compound	symmetry	case	theory	remark	result	observed
cesium rubidium indium bromide CsRbInBr5	No. 47	-	SevenNet-l3i5 (machine-learned potential)	-	highest zone-centre vibration of the computed cell 174.2 cm⁻¹	-
tantalum molybdenum carbide Ta4MoC4	No. 87	-	SCAN+rVV10	-	volume 11.7 Å³/atom	-
SiP	No. 164	biaxially strained by +2% in the (0001) plane	LDA	-	energy relative to the unstrained cell 8.049 meV/atom; mean in-plane stress, positive in tension 3.136 GPa	-
thallium zirconium fluoride Tl2ZrF6	No. 164	-	PET-MAD-S 1.6 (machine-learned potential)	-	volume 17.4 Å³/atom	-
Ta3Mo3Ge2Si	P-62m	-	SevenNet-0 (machine-learned potential)	-	volume 16.1 Å³/atom	-
MgZnSi2As4	No. 82	-	PET-OMat-S (machine-learned potential)	-	energy of formation -0.23 eV/atom	-
Pt2AuHg3	P4/mmm	at 3 GPa	BEEF-vdW	without LO-TO splitting	top optical phonon 135 cm-1	-
NaAg3SiSe4	No. 215	-	LDA	-	energy of formation -0.15 eV/atom	-
B7N4P3	No. 119	-	GFN1-xTB (tight binding)	-	lowest optical phonon at the zone centre (negative if imaginary) 174.8 cm⁻¹	-
Fr2Mn2BrCl5	No. 38	-	HSE06	not the ground state	volume 32.0 Å³/atom	-
InGa2NAs2	Imm2	-	PBEsol	-	energy of formation -0.09 eV/atom	-
PtN2	Pa-3	+1.6% biaxial strain in the (001) plane	r2SCAN	-	lowest optical phonon at the zone centre (negative if imaginary) 172.2 cm⁻¹; mean electronic relative permittivity 19.86; long-wavelength refractive index (mean over directions) 4.457	-
Na3Ag3Sb2	R-3m	-	PET-OMat-S+D3(BJ) (machine-learned potential)	-	bulk modulus 32 GPa	-
CsBaSbBr6	P312	-	MS-PBEl	-	energy of formation -1.50 eV/atom	-
cesium lithium selenide CsLiSe	No. 129	-	rSCAN	-	elastic Debye temperature 186.1 K	-
antifluorite Mg2Si	-	biaxially strained by +1.5% in the (110) plane	r2SCAN	-	energy relative to the unstrained cell 4.045 meV/atom; mean in-plane stress, positive in tension 1.980 GPa	-
Hf-Rh-Cu compound Hf3RhCu2	No. 123	-	r2SCAN	-	lattice constant a 3.271 Å; lattice constant c 9.461 Å; density 12.56 g/cm³; mean distance to the nearest neighbour 2.794 Å	-
tetragonal SrCuO2	-	biaxially strained by +0.8% in the (001) plane	HSE06	-	calculated band gap 0.00 eV	unstrained SrCuO2 (phase not stated): optical gap 1.8 eV
Pb3CdTe2S2	No. 47	-	SevenNet-l3i5 (machine-learned potential)	doubtful: the cell and its end members may not have kept one structure	energy of mixing from Pb3CdS4 and Pb3CdTe4 in the Pmmm structure 91.88 meV/atom	-
Y3ScC2Te2	No. 156	keeping the Y3ScC2Se2 lattice	rMS-RPBEl	-	density of states within about 0.2 eV of the Fermi level 0.134 states/eV per atom	-
CsRbSe	F-43m	-	PET-MAD-S 1.6 (machine-learned potential)	-	lowest optical phonon at the zone centre (negative if imaginary) 64.92 cm⁻¹; mean lattice thermal conductivity at 300 K 1.135 W/(m K); mean lattice thermal conductivity at 300 K with a single isotope of each element 1.137 W/(m K)	-
cobalt silver telluride CoAgTe4	No. 10	-	HSE06	-	volume 25.8 Å³/atom	-
Pd-Cd compound Pd7Cd	No. 225	uniaxial strain ε = +1.2% along [110]	HISS	-	calculated band gap 0.00 eV	-
magnesium zinc oxide MgZnO2	No. 156	biaxially strained by +1% in the (0001) plane	r2SCAN0	-	calculated band gap 4.35 eV	MgZnO2 (alloy, P63mc): band gap 4.5 eV (film)
Li2PbGeS3Se	No. 8	biaxially strained by -1% in the (010) plane	HSE06	-	calculated band gap 2.79 eV	-
NbWCN	No. 31	-	HSEsol	-	calculated band gap 0.00 eV	-
MoCl6	P-31m	at 1.5 GPa	r2SCAN+D3(BJ)	-	volume 22.9 Å³/atom	-
Mo6BGe2	No. 162	-	LDA	doubtful: the cell and its end members may not have kept one structure	energy of mixing from Mo2Ge and Mo2B in the P-31m structure -30.26 meV/atom	-
ScZr2Al	P4/mmm	-	rVV10	-	lowest optical phonon at the zone centre (negative if imaginary) 170.4 cm⁻¹	-
silver oxide Ag2O3	No. 43	uniaxial strain ε = +3% along [001]	SevenNet-l3i5+D3(BJ) (machine-learned potential)	-	energy relative to the unstrained cell 1.452 meV/atom; uniaxial stress, positive in tension 1.153 GPa	-
magnesium cadmium telluride MgCd4Te5	No. 119	-	PET-OMAD-S (machine-learned potential)	without LO-TO splitting	top optical phonon 263 cm-1	-
silver strontium tin chloride Ag2SrSnCl6	No. 146	-	PBE0	-	elastic constant C33 27.07 GPa; elastic constant C44 6.88 GPa; Poisson's ratio (Hill average) 0.383; longitudinal speed of sound in a polycrystal 2.944 km/s; transverse speed of sound in a polycrystal 1.284 km/s; elastic Debye temperature 141.5 K	-